First-principles data

[r²SCAN] orthorhombic LiGe₂N₃ (space group Cmc2₁, No. 36): calculated direct band gap = 1.14 eV; vs expt.: band gap = 3.9 eV (powder, diffuse reflectance)
[HSEsol] cubic Li₃Sb (space group Fm3̄m, No. 225): calculated direct band gap = 3.22 eV, crystal density = 3.48 g/cm3, E_hull (compound itself excluded from the hull) = -85 meV atom⁻¹; vs expt.: density = 3.34 g/cm³ (β, BiF3 type, X-ray density); Li3Sb (Fm-3m): smallest direct gap = 3.1 eV (film, optical)
[r2SCAN+U] monoclinic Ca₃Co₂O₆ (space group C2/c, No. 15): calculated direct band gap = 1.52 eV; vs expt.: Ca3Co2O6 (R-3c): band gap = 1.55 eV (film, 100 nm, optical absorption)
[HSE] tetragonal Tl₂PdSnS₄ (space group I4/mcm, No. 140): calculated direct band gap = 1.74 eV